First-principles data

Within at 0 K, r2SCAN, LiAlTe2 [I-42d] is found to have a largest clamped Pockels coefficient r of 2.54 pm/V, a clamped n³r in the best direction of 33.2 pm/V and a largest clamped n³r over the permittivity along the field of 4.34 pm/V.
Ge2VO6 [P42/mnm] was studied in r2SCAN+U, where its calculated band gap equals 1.73 eV.
α-NaMnO2 [C2/m, monoclinic] was studied in DFT-r2SCAN, where its density equals 4.25 g/cm³, its energy above competing phases equals -59 meV/atom and its cohesive energy equals 4.57 eV/atom. In the lab, NaMnO2 (β, Pmmn) shows a density of 4.2 g/cm³.
The (20-21) surface of Pr3Co13B2 [P6/mmm] was studied in DFT-r2SCAN, where its surface energy equals 1.84 J/m².
Within r2SCAN+U, Mn(IO3)2 [P2_1, monoclinic] is found to have a net moment of 0.00 μB per atom.
Within DFT-r2SCAN, MnCoCuGe2 [P3m1, trigonal] is found to have an energy of formation of -0.08 eV per atom.
The (12-1) surface of Sr2AgTaO6 [P21/m] was studied in DFT-r2SCAN, where its surface energy equals 0.92 J/m².
Sc10Tl4O3 [I4/mmm, tetragonal] was studied in DFT-r2SCAN, where its net moment equals 0.00 μB per atom.
Cu2ZnSiSe3S [P1, triclinic] (bands: hse06, direction: fastest, kelvin: 300, field: 20, length: 50) was studied in ensemble Monte Carlo (on r2SCAN's valleys corrected by HSE06), where its maximum drift velocity of electrons equals 1.40 10⁷ cm/s, its field at which electrons reach 90% of their maximum velocity equals 18 kV/cm, its field at the electrons' peak velocity equals 25 kV/cm, its fall of the electrons' velocity between the field of its maximum and twice that field equals 23 %, its drift velocity of electrons at 20 kV/cm equals 1.342 10⁷ cm/s and its mean energy of electrons at 20 kV/cm equals 0.105 eV.
Within DFT-r2SCAN, spinel CdGa2O4 [Fd-3m] is found to have a density of 6.57 g/cm³, an energy above competing phases of -12 meV/atom and a cohesive energy of 4.45 eV/atom. When CdGa2O4 (Fd-3m) is measured, the density is 6.62 g/cm³ (spinel, X-ray density).
Within DFT-HSE06, MgGa2Te4 [I-4, tetragonal] is found to have a calculated least direct gap of 2.44 eV.
TlTiSbO6 [P312, trigonal] was studied in DFT-r2SCAN, where its lattice thermal conductivity in its best direction at 300 K by the Boltzmann equation in r2SCAN equals 6.66 W/(m K).
Within G0W0 with spin-orbit coupling, Lu3Ga5O12 garnet is found to have a calculated band gap of 5.86 eV. Experimentally, it has an optical gap of 5.53 eV (295 K, absorption onset).
Within DFT-r2SCAN, the (10-10) surface of CaHf3N4 [P63/mmc] is found to have a surface energy of 1.96 J/m².
ZrMo2O8 [Pmn2_1, orthorhombic] was studied in DFT-HSE06, where its calculated least direct gap equals 4.78 eV.
Within DFT-r2SCAN, LaRhGa2 [Cmcm, orthorhombic] is found to have a calculated band gap of 0.00 eV.
Within r2SCAN+DMFT at 600 K with no U on the anions, VReO4 [C2/m] is found to have a weight of the conductivity under 0.5 eV by DMFT, as a share of the bands' of 64 %, a daylight transmittance of a 10 nm film by DMFT of 75.6 %, a solar absorptance of a metal's flat surface by DMFT of 58 %, an absorption coefficient at 633 nm by DMFT of 29.6 per μm, a reflectance at 633 nm by DMFT of 32 % and a paramagnet's gap in DMFT's optics of 0.0 eV.
RbSmS2 [R-3m, rhombohedral] was studied in r2SCAN+rVV10 (remark: 4f moments left out), where its net moment equals 0.00 μB per atom.
Within HSE06+D3, TlHClF [Ima2, orthorhombic] is found to have an energy of formation of -1.38 eV per atom.
SnSi3 (113) [P-4m2, tetragonal] was studied in DFT-r2SCAN, where its surface energy equals 1.10 J/m².
Cd3BeTe4 [I-42m, tetragonal] was studied in HSEsol, where its volume equals 30.4 Å³ per atom.
Within DFT-r2SCAN, PdAg7 [Fm-3m, cubic] is found to have a density of 10.58 g/cm³, an energy above competing phases of 0 meV/atom, a cohesive energy of 3.06 eV/atom and a states at Fermi level of 0.22 per eV per atom.
BaZrN2 [P4/nmm, tetragonal] was studied in DFT-r2SCAN, where its density equals 5.83 g/cm³, its energy above competing phases equals -136 meV/atom and its cohesive energy equals 5.86 eV/atom.
Ba3MoO6 (11-1) [P2_1/c, monoclinic] was studied in DFT-r2SCAN, where its surface energy equals 0.62 J/m².